First-principles data

crystal & space group & system & measured & functional & V/N [Å3/atom] \\
\hline
Li2RaSnSe4 & I-42m & - & - & PBEsol & 27.3 \\
In3SbTe2 & C2/m & - & - & PET-OMAD-S (machine-learned potential) & 28.4 \\
YCoSi & P4/nmm & - & - & r2SCAN & 17.3 \\
LaVO4 & I41/a & started as C2/c & LaVO4 (P21/c): volume = 13.91 Å³/atom (diffraction) & vdW-DF2 & 14.5 \\
Na2AgBi & Cmcm & - & - & SevenNet-0 (machine-learned potential) & 28.2 \\
Ba2LaSbO6 & Fm-3m & - & - & PET-OMat-S (machine-learned potential) & 16.7 \\
BaNi3 & R-3m & ε_[0001] = +2%, uniaxial & - & PBEsol & 19.0 \\
MgLa2Ag & Fm-3m & - & - & HSE06 & 30.1 \\